Calculated properties

Q: What does AM05 give for InN3ScY (space group P3m1) (shear strain of +2.4% between the [11-20] and [0001] directions) (remark: doubtful)?
A: The conduction-band effective mass is 0.48 m0.

Q: What does SevenNet-l3i5 (machine-learned potential) give for AlIn2P5Sb2 (space group Cm) (remark: doubtful: it relaxed to a cell whose proportions differ from the given one's by over 8%)?
A: The atomic volume is 26.2 Å³ per atom.

Q: What does r2SCAN+D3(BJ) give for an isolated sheet of silver bromide (AgBr) (lattice fixed to that of AgI)?
A: The computed direct band gap is 2.333 eV.

Task: estimate the PBE result for YLuSi2O7 (space group C2) (+1.6% biaxial strain in the (001) plane, other dimensions held).
Answer: conduction-band effective mass 0.49 m0

Task: estimate the PBE+D3(BJ) result for MoReSe4 (space group P-6m2) (under 3 GPa pressure).
Answer: cell length a 3.214 Å, c lattice constant 12.35 Å, mass density 8.991 g/cc, average nearest-neighbor distance 2.515 Å, shortest Re–neighbor distance in the first coordination shell 2.519 Å and distance from Re to its farthest first-shell neighbor 2.519 Å

Task: estimate the rigid-ion Morse (force field) result for STO (SrTiO3) (space group Amm2) (remark: doubtful).
Answer: atomic volume 12.1 Å³ per atom
As measured, SrTiO3 (Pm-3m) has a volume of 11.85 Å³/atom (diffraction).

Q: What does HSE06 give for Ga2SeTe (space group P-6m2) (under uniaxial strain of +1% in the [11-20] direction)?
A: The computed direct band gap is 0.807 eV.
Measurements on GaTe0.5Se0.5 (alloy, monoclinic, C2/m) find a band gap of 1.8 eV (nanostructure, photoluminescence).

Task: estimate the PBE result for GeMn3Zr2 (space group Ama2).
Answer: atomic volume 15.1 Å³ per atom

Q: What does GFN1-xTB (tight binding) give for gallium arsenide (GaAs) (space group R-3m)?
A: The atomic volume is 25.5 Å³ per atom.
As measured, GaAs (F-43m) has a volume of 22.59 Å³/atom (diffraction).

Task: estimate the MACE-MPA-0 (machine-learned potential) result for NbTaAl4 (space group Imma).
Answer: lowest ω_opt(Γ) (< 0 if imaginary) 81.04 cm⁻¹

Q: What does r²SCAN give for PtHg2 (space group P4/mmm)?
A: The lowest ω_opt(Γ) (< 0 if imaginary) is 51.37 cm⁻¹.

Q: What does r²SCAN give for lutetium monosulfide (LuS) (space group P63/mmc)?
A: The D(E) averaged from about 0.2 eV below to about 0.2 eV above EF is 0.503 states/eV per atom, the average electron speed at the Fermi level is 5.079 10⁵ m/s and the ΔE relative to the B1 phase is 100.2 meV/atom.

Task: estimate the PBE+U result for Na11Tl3Mn2O9 (space group P3).
Answer: net spin moment 0.40 μB per atom

Task: estimate the PBE result for CoNiRu2Si8 (space group C2/m).
Answer: D(E) averaged from about 0.4 eV below to about 0.4 eV above EF 0.236 states/eV per atom

Task: estimate the HSE06@PBE result for orthorhombic magnesium germanium nitride ((001) biaxial strain, ε = -3%).
Answer: computed bandgap 4.53 eV
In the lab, MgGeN2 (Pna21) shows a band gap of 4.28 eV (film, optical transmittance).

Q: What does PBEsol give for H2TiZr (space group Pmmm) ((010) biaxial strain, ε = -1%)?
A: The atomic volume is 11.1 Å³ per atom.